| Formula | Space group | System | Theory | Remark | Ionization energy [eV] | expt. |
|---|---|---|---|---|---|---|
| B3NP2 | Imm2 | (100) surface, 9.0 Å film | SCAN | - | 5.88 | - |
| CdI2-type tin diselenide | - | sheet, 2L | vdW-DF-cx | - | 6.01 | - |
| ordered Mg0.5Zn0.5O | P3m1 | (11-20) face, 8.2 Å thick | PBE+D3(BJ) | - | 5.68 | - |
| Mg6S3Te2Se | P31m | (10-10) face, 19.2 Å thick | HSE06@PBE | - | 6.40 | - |
| AlBN2 | P3m1 | (11-20) face, 10.0 Å thick | HSE06@PBE | - | 5.89 | - |
| SnSi2 | Imma | (100) face, hydrogen-terminated film, 4.0 Å thick | DFT (PBEsol) | - | 4.85 | - |
| WS2 | - | neutral S vacancy in a sheet, 36-atom cell | DFT (PBEsol) | - | 5.72 | - |
| Mg2CdO3 | Immm | (010) surface, 4.4 Å film | DFT (PBE) | - | 5.00 | - |
| ZrSiC2 | P63mc | (11-20) face, 8.2 Å thick | HSE06@PBE | - | 4.02 | - |
| rock-salt lead telluride | - | (110) face, 4.6 Å thick | vdW-DF2 | - | 4.74 | PbTe (Fm-3m): ionisation energy = 5 eV (photoemission threshold) |
| alpha-PbO2-type germanium dioxide | - | (100) face, 4.4 Å thick | PBE+D3 | - | 7.99 | - |
| orthorhombic chromium vanadate | Cmcm | (110) face, 9.2 Å thick | DFT (PBE) | - | 4.62 | - |
| titanium dioxide | Pnma | (001) face, 4.5 Å thick | DFT (LDA) | - | 6.58 | TiO2 (P42/mnm): ionisation energy = 7.36 eV (single crystal, (001) face, photoelectron spectroscopy) |
| RbLi2H3 | P-3m1 | (11-20) face, 8.3 Å thick | DFT (PBE) | doubtful: the cells may differ in a second way, such as a distortion that only some of them made, so their differences needn't come from the stated change | 3.32 | - |
| lanthanum yttrium oxide | C2/m | (010) face, 5.7 Å thick | DFT (PBE) | - | 3.72 | - |
| antimony telluride | R-3m | sheet, 1 ML | hybrid DFT (HSE06) | - | 5.12 | - |
| lithium antimonide | P63/mmc | (11-20) face, 11.4 Å thick | DFT (PBE) | - | 3.96 | Li3Sb (α, Na3As type, P63/mmc): ionisation energy = 3.9 eV (photoemissive threshold) |
| ordered Ge0.75Sn0.25 | P-3m1 | (10-10) face, hydrogen-terminated film, 14.4 Å thick | DFT (PBE) | - | 4.21 | - |
| ordered In0.6Al0.4P0.2As0.8 | Cm | (010) face, 8.4 Å thick | DFT (PBE) | - | 5.18 | - |
| C | Fd-3m | (110) surface, 7.5 Å film, hydrogen-capped | DFT (LDA) | - | 3.53 | - |
| ordered Bi3SbSe3.5S2.5 | - | sheet | HSE06@PBE | doubtful | 6.15 | - |
| rock-salt rubidium fluoride | Fm-3m | (001) face, 11.5 Å thick | AM05 | - | 5.34 | - |
| bismuth antimonide | R3m | (11-20) face, 8.9 Å thick | DFT (PBEsol) | - | 4.36 | - |
| SnPt2S6 | P-31m | sheet, 2L | rVV10 | - | 6.33 | - |
| InGa2As3 | Cmc21 | (110) face, 4.0 Å thick | DFT (PBEsol) | - | 5.46 | - |
| wurtzite zinc selenide | - | (10-10) face, 3.4 Å thick | HSE06@PBE | - | 6.39 | ZnSe (phase not stated): ionisation energy = 6.82 eV (photothreshold) |
| ordered Ge0.25Si0.75 | C2/m | (100) face, hydrogen-terminated film, 12.7 Å thick | DFT (PBEsol) | - | 4.64 | - |
| 3R-molybdenum diselenide | - | sheet, 3L | PBE+D3(BJ) | doubtful | 4.99 | - |
| copper(I) iodide | P4/nmm | sheet, 5L | DFT (LDA) | - | 4.77 | CuI (F-43m): ionisation energy = 6 eV (photoemission threshold) |
| GeBi2Te4 | R-3m | sheet, 2 layers | r2SCAN+rVV10 | - | 5.01 | - |
| α-gallium oxide | - | (0001) face, 6.7 Å thick | DFT (PBEsol) | - | 7.25 | - |
| strontium telluride | - | (001) film, approx. thickness 13 Å, Ba instead of the outermost Sr | DFT (PBE) | - | 4.07 | - |